First-principles data

## Ru, film, in (0001) orientation,, thickness ~13 Å, Pd replacing the outermost Ru atoms
PBEsol results
density of states within about 0.2 eV of the Fermi level: 1.041 states/eV per atom

## trigonal GeSi<sub>3</sub>C<sub>3</sub>Sn (No. 156), gallium-on-germanium substitution (GaGe), on 1 of 4 sublattice sites
PET-OMat-S (machine-learned potential) results
substitution energy: -0.19 eV

## elpasolite Cs2LiYCl6 (Fm-3m)
r²SCAN results
lattice constant a: 10.49 Å
experiment: a = 10.479 Å (elpasolite (cubic K2NaAlF6 type), powder X-ray diffraction)

## orthorhombic CdGeAs<sub>2</sub> (No. 38), aluminum-on-germanium substitution (AlGe) (site 2 of 2), on 1 of 8 sublattice sites
PBE results
density of states within about 0.4 eV of the Fermi level: 0.288 states/eV per atom

## rhombohedral Al<sub>7</sub>P<sub>2</sub>As<sub>2</sub>Sb<sub>3</sub> (No. 160)
MACE-MPA-0 (machine-learned potential) results
bulk modulus: 70 GPa

## trigonal ordered AlSe<sub>0.75</sub>S<sub>0.25</sub> (No. 156), arsenic-on-sulfur substitution (AsS), 25% As doping
HSE06 results
remark: doubtful
net spin moment of the cell: 1 μB

## trigonal Ta<sub>3</sub>NbV<sub>2</sub>N<sub>6</sub> (No. 143)
TPSS results
remark: doubtful: it includes the strain energy of another functional's geometry
energy of mixing from TaNbN2 and TaVN2 in the P31m structure: 4.798 meV/atom

## hexagonal NiCo<sub>2</sub>SiGe (No. 187)
PET-OMat-S (machine-learned potential) results
lowest optical phonon at the zone centre (negative if imaginary): 92.70 cm⁻¹

## θ-Al<sub>2</sub>Cu (No. 140)
r²SCAN results
volume: 14.4 Å³/atom
experiment: volume = 14.96 Å³/atom (diffraction)

## monoclinic MgSiO<sub>3</sub> (No. 12)
PBE results
formation energy: -2.59 eV/atom
experiment: MgSiO3 (orthoenstatite, Pbca): formation enthalpy = -3.2052 eV/atom (298 K)

## HfZrTiSiO8 (Imm2)
PBEsol results
remark: doubtful: the cell and its end members may not have kept one structure
energy of mixing from HfZrTi2O8 and HfZrSi2O8 in the Imm2 structure: -1.153 meV/atom

## trigonal GaAlNP (No. 156), (11-20) surface, film thickness 5.2 Å
optB86b-vdW results
remark: doubtful: it includes the strain energy of another functional's geometry
surface energy: 0.85 J/m2

## Bi2CoAlO6 (Pmm2), neutral O vacancy (next to 1 Al), 30-atom cell
rev-vdW-DF2 results
remark: not the ground state
net spin moment of the cell: 10 μB
largest spin moment on one atom: 2.670 μB

## AgIn (P-6m2), (11-20) surface, 6.4 Å film
PBEsol results
mean distance to the nearest neighbour: 2.776 Å
distance between the film's outermost nuclei: 4.629 Å
shortest distance between two atoms: 2.752 Å

## Pt3SSe4Te, atomically thin sheet
HSE06 results
calculated band gap: 1.68 eV

## orthorhombic TiGeO<sub>4</sub> (No. 44), (1 0 0) surface, film thickness 7.4 Å
PET-OMat-S (machine-learned potential) results
surface energy: 0.36 J/m2